Simulation summary

## CoPt3 in P4/mmm
RPA@PBEsol results
remark: doubtful: it includes the strain energy of another functional's geometry
heat of formation: -0.12 eV/atom

## intermetallic MnPd in P4/mmm, No. 123, biaxially strained by +2% in the (001) plane
LDA results
remark: not the ground state
atomic volume: 13.9 Å^3/atom
observed: unstrained MnPd (P4/mmm): volume 14.84 Å³/atom (diffraction)

## Al₄CO₄ in Cmc2₁, No. 36, uniaxial strain ε = +0.5% along [001]
GGA-PBEsol results
atomic volume: 12.6 Å^3/atom
observed: unstrained Al4CO4 (Cmc21): volume 12.46 Å³/atom (diffraction)

## TaRh2 in Cmcm
PET-OMat-S (machine-learned potential) results
atomic volume: 15.3 Å^3/atom

## titanium vanadium oxide TiVO₄ in I4₁md, No. 109
GGA-PBEsol results
density of states within about 0.4 eV of the Fermi energy: 0.337 states/eV per atom
spin polarization near EF: 79.76 %
maximum spin magnetic moment on a single atom: 0.944 μ_B

## thallium cobalt chloride TlCoCl₃ in P6₃/mmc, No. 194, ↑↓↑↓ spin order
GGA-PBEsol results
net magnetic moment μ: 0.00 μ_B/atom

## intermetallic CrNi₂Ga in P4/mmm, No. 123
HSE results
net magnetic moment μ: 1.17 μ_B/atom

## Cd₃AsCl₂Br in Pm, No. 6
HSE results
calculated minimum direct energy gap: 1.642 eV